formula	space group	case	functional	remark	result	expt.
tetragonal SnCaN2	No. 122	-	DSH	-	calculated lowest direct bandgap 2.708 eV	SnCaN2 (R-3m): band gap 2.3 eV (UV-vis diffuse reflectance)
tetragonal InBaLiSb2	No. 119	-	ωB97X	doubtful: the run may have ended in a false, metastable or unconverged electronic or spin state	calculated lowest direct bandgap 3.720 eV	-
tetragonal Sc2LiNaTe4	No. 82	-	M06-HF	-	calculated lowest direct bandgap 7.885 eV	-
Sr2AuO2Cl	R-3m	on the lattice of Sr2AuO2Br	HSE06	-	calculated lowest direct bandgap 4.004 eV	-
monoclinic Au2RbCs3P2	No. 6	-	r2SCAN-L	-	calculated lowest direct bandgap 1.032 eV	-
trigonal Ca2SrBaO2Te2	No. 156	biaxially strained by +1.2% in the (0001) plane	r2SCAN	-	calculated lowest direct bandgap 2.511 eV	-
monoclinic PbBrI	No. 11	biaxially strained by +2% in the (100) plane	r2SCAN	-	calculated lowest direct bandgap 2.823 eV	-
trigonal CdPb5S5Se	No. 156	-	HISS+SOC	-	calculated lowest direct bandgap 0.669 eV	-
trigonal Al3PSb2	No. 156	-	HSE12	-	calculated lowest direct bandgap 1.201 eV	-
Al5AsSb4	R3m	at 3 GPa	HSE06	-	calculated lowest direct bandgap 1.230 eV	-
trigonal Al3AsSb2	No. 156	biaxially strained by -2.4% in the (0001) plane	HSE06	-	calculated lowest direct bandgap 1.228 eV	-
Na2CdSnSTe3	Cm	-	optB88-vdW	doubtful: the gap is so narrow that the bands may be crossed or inverted	calculated lowest direct bandgap 0.198 eV	-
monoclinic HfO2	No. 14	pressurized to 2 GPa	AM05	-	calculated lowest direct bandgap 4.036 eV	HfO2 (monoclinic, P21/c) at ambient pressure: smallest direct gap 5.61 eV (powder, 300 K, diffuse reflectance)
Ga3NP2	Imm2	on the lattice of Al3NP2	HSE06	-	calculated lowest direct bandgap 1.306 eV	-
cubic pyrochlore Ta2Ca2O7	-	-	r2SCAN	-	calculated lowest direct bandgap 2.772 eV	-
rhombohedral BiAlO3	R3c	+2.4% biaxial strain in the (11-20) plane, other dimensions held	DD-RSH-CAM	-	calculated lowest direct bandgap 5.262 eV	-
tetragonal B5N4As	No. 82	-	HSE06	-	calculated lowest direct bandgap 4.614 eV; reciprocal of the direction-averaged inverse hole effective mass 0.571 m₀	-
tetragonal Zn2MgO3	No. 139	(001)-plane biaxial strain: +1.6%, cell clamped out of plane	mBJ	-	calculated lowest direct bandgap 4.624 eV	Zn2MgO3 (alloy, P63mc): band gap 3.99 eV (film, optical transmission)
elpasolite-type InAgCs2F6	-	-	DD-RSH-CAM	-	calculated lowest direct bandgap 7.467 eV	-
rhombohedral SnInAlSrO6	No. 146	biaxially strained by -2% in the (11-20) plane	optB88-vdW	-	calculated lowest direct bandgap 3.053 eV	-
rhombohedral ZnCd2MgTe4	No. 160	-	GAM	-	calculated lowest direct bandgap 0.749 eV	-
trigonal Ga3InTe3S	No. 156	biaxially strained by +2% in the (0001) plane	PBEsol+D3(BJ)	-	calculated lowest direct bandgap 0.275 eV	-
CdI2-type SiS2	-	+0.5% [11-20] uniaxial strain	rVV10	-	calculated lowest direct bandgap 1.874 eV	-
hexagonal InFrTe2	No. 194	fixed FrLuTe2 cell	HSE06	-	calculated lowest direct bandgap 1.221 eV	-
BeZn4S4Te	R3m	-1.2% uniaxial strain along [11-20]	HSE06	-	calculated lowest direct bandgap 1.056 eV; energy relative to the unstrained structure 0.815 meV/atom; σ_uniaxial (tensile > 0) -1.074 GPa	-
cubic TaAlBa2O6	No. 225	-	HSE06	-	calculated lowest direct bandgap 5.175 eV	-
zinc blende AlN	-	-2% [110] uniaxial strain	optB88-vdW	-	calculated lowest direct bandgap 4.430 eV	AlN (F-43m): smallest direct gap 5.93 eV (film, spectroscopic ellipsometry)
orthorhombic ZnMg3O4	No. 47	biaxially strained by +2.4% in the (001) plane	HSE06	-	calculated lowest direct bandgap 5.105 eV	-
orthorhombic MgSiPBi	No. 24	-	HSE06	-	calculated lowest direct bandgap 0.833 eV	-
monoclinic W2SrO6	No. 12	(001)-plane biaxial strain: -1.5%, cell clamped out of plane	PBEsol	-	calculated lowest direct bandgap 1.270 eV	-
rhombohedral LaRbO2	No. 166	-	WC	-	calculated lowest direct bandgap 3.389 eV	-
NbSe2Cl2	C2/m	-	HSE06+D3(BJ)	-	calculated lowest direct bandgap 1.456 eV	-